| Crystal | Symmetry | System | Method | Remark | Result | experimental value |
|---|---|---|---|---|---|---|
| FeCo4Ga3 | R-3m, no. 166 | - | MS-B86bl | - | density of states N(E) averaged over approximately EF ± 0.2 eV 0.468 states/eV per atom; near-EF spin polarization 20.04 %; maximum site-projected spin moment 2.828 μB | - |
| Hf4ZrS6Se4 | P3m1, no. 156 | under 1 GPa | rev-vdW-DF2 | - | hole eff. mass (directional harmonic avg.) 0.304 m₀ | - |
| CH3GeNO | Pnma, no. 62 | - | r2SCAN+rVV10 | - | hole eff. mass (directional harmonic avg.) 2.505 m₀ | - |
| Hf2FeCo6 | C2/m, no. 12 | under biaxial strain of +3% in the (010) plane | WC | - | magnetization M 0.93 μB/atom | - |
| MgCdSe2 | Amm2, no. 38 | - | PET-MAD-S 1.6 (machine-learned potential) | - | bulk modulus 25 GPa | - |
| NbMoTe4 | P-3m1 | - | rev-vdW-DF2 | - | volume per atom 25.9 Å³/atom | - |
| NaAlSe2 | I-42d | -1.6% uniaxial strain along [110] | SCAN+rVV10 | - | theoretical minimum vertical band gap 3.295 eV | - |
| BaTlO6I | P312, no. 149 | - | GGA-PBEsol | doubtful | hole eff. mass (directional harmonic avg.) 5.537 m₀ | - |
| LaPdZn | Pnma, no. 62 | under uniaxial strain of +2% in the [001] direction | r2SCAN meta-GGA | - | length of lattice vector a 7.211 angstrom; cell length b 4.346 angstrom; lattice parameter c 8.277 angstrom; mass per unit volume 7.956 g/cm3; mean nearest-neighbour distance 2.793 angstrom; shortest Zn–neighbor distance in the first coordination shell 2.695 angstrom | - |
| Ta3HfO8 | I4/mmm, no. 139 | - | GGA-PBEsol | - | density of states N(E) averaged over approximately EF ± 0.4 eV 0.898 states/eV per atom | - |
| PdSn3 | Cmce | - | SevenNet-0 (machine-learned potential) | - | volume per atom 23.8 Å³/atom | volume = 22.45 Å³/atom (diffraction) |
| Ba2FePbO6 | P4/mmm, no. 123 | - | HSEsol | - | maximum site-projected spin moment 3.612 μB | - |
| Ba4Mg3Al | P4/mmm | - | rMS-RPBEl | - | density of states N(E) averaged over approximately EF ± 0.2 eV 0.848 states/eV per atom | - |
| Cs2CaMn2Te4 | C2/m, no. 12 | under biaxial strain of +2.4% in the (010) plane, other dimensions fixed | r2SCAN meta-GGA | doubtful | hole eff. mass (directional harmonic avg.) 0.634 m₀ | - |
| Lu3IrO | R-3c, no. 167 | - | BLYP | - | density of states N(E) averaged over approximately EF ± 0.2 eV 0.845 states/eV per atom | - |
| TiV15 | Pm-3m, no. 221 | - | GGA-PBEsol | - | volume per atom 13.2 Å³/atom | - |
| Y4AsC2Se | P2/m, no. 10 | - | GGA-PBEsol | - | density of states N(E) averaged over approximately EF ± 0.2 eV 0.427 states/eV per atom; G_Hill 56.91 GPa; polycrystalline Young's modulus (Hill) 144.3 GPa; Poisson's ratio νH in the Hill approximation 0.268; longitudinal sound speed in the polycrystalline material 5.621 km s⁻¹; speed of sound (shear waves, polycrystal) 3.164 km s⁻¹ | - |
| BeSe | P6_3/mmc, no. 194 | under 8 GPa | HSE06 hybrid DFT | - | volume per atom 13.6 Å³/atom | - |
| ErFeGa5 | P4/mmm, no. 123 | - | PET-OMat-S (machine-learned potential) | - | volume per atom 17.3 Å³/atom | - |
| C6Al2Cl10N2Te4 | P-1 | - | r2SCAN+D3(BJ) | - | mass per unit volume 2.838 g/cm3; mean nearest-neighbour distance 1.819 angstrom; length of lattice vector a 6.445 angstrom; cell length b 8.514 angstrom; lattice parameter c 11.19 angstrom; mean first-shell distance at the Te site 2.003 angstrom | - |
| L12 Pt3Al | - | under biaxial strain of +0.8% in the (110) plane | r2SCAN meta-GGA | - | theoretical bandgap 0.00 eV | - |
| Ti6Ge2Pt | P-62m, no. 189 | - | HSE06 hybrid DFT | - | theoretical bandgap 0.00 eV | - |
| Ta2MoS4Se2 | P-6m2 | +3% biaxial strain in the (0001) plane | PBEsol+DMFT | - | maximum dynamically screened moment of a d shell in the paramagnetic state 0.074 μB; max. instantaneous d moment 1.777 μB; quasiparticle mass enhancement 1.011 | - |
| K7Au5Sb4O16 | P2, no. 3 | - | r2SCAN meta-GGA | without LO-TO splitting | highest optical phonon frequency at Γ 648 1/cm | - |
| C2H12F6N6Ti | C2/m | - | rVV10 | - | volume per atom 9.7 Å³/atom | - |
| TiNi2Pd | P4/mmm | - | GGA-PBEsol | - | volume per atom 12.4 Å³/atom | - |
| PbCO3 | Pmmn | at 4 GPa | HSE06+BSE | - | exciton binding energy (lowest direct state) 0.705 eV; refractive index n at 589 nm with electron-hole interaction 2.282 | PbCO3 (cerussite, Pnma) at ambient pressure: refractive index = 1.99 (at 589 nm, mean over optical directions) |
| Al4SiO8 | C2/m, no. 12 | under biaxial strain of -2.4% in the (001) plane | HSE06 hybrid DFT | - | length of lattice vector a 11.49 angstrom; cell length b 2.782 angstrom; lattice parameter c 9.070 angstrom; mass per unit volume 3.677 g/cm3; mean nearest-neighbour distance 1.754 angstrom; shortest Si–neighbor distance in the first coordination shell 1.730 angstrom | unstrained Al4SiO8 (mullite, Pbam): density = 3.096 g/cm³ (single crystal, 298 K) |
| Ni5Pt3 | I-4m2, no. 119 | - | r2SCAN meta-GGA | - | density of states N(E) averaged over approximately EF ± 0.2 eV 1.154 states/eV per atom; near-EF spin polarization -81.64 %; maximum site-projected spin moment 0.895 μB | - |
| BiNbO4 | Cmc2_1, no. 36 | under biaxial strain of +1.5% in the (001) plane, other dimensions fixed | GGA-PBEsol | - | conduction-band effective mass 0.85 m₀ | - |
| CaIrO3 | P6322 | +1% biaxial strain in the (0001) plane | CHGNet 0.3.0 (machine-learned potential) | - | energy difference ΔE with respect to the unstrained lattice 0.802 meV per atom; mean biaxial stress (tension positive) 0.958 GPa | - |
| NbWRu2Rh2 | Imm2, no. 44 | - | HSEsol | - | theoretical bandgap 0.00 eV | - |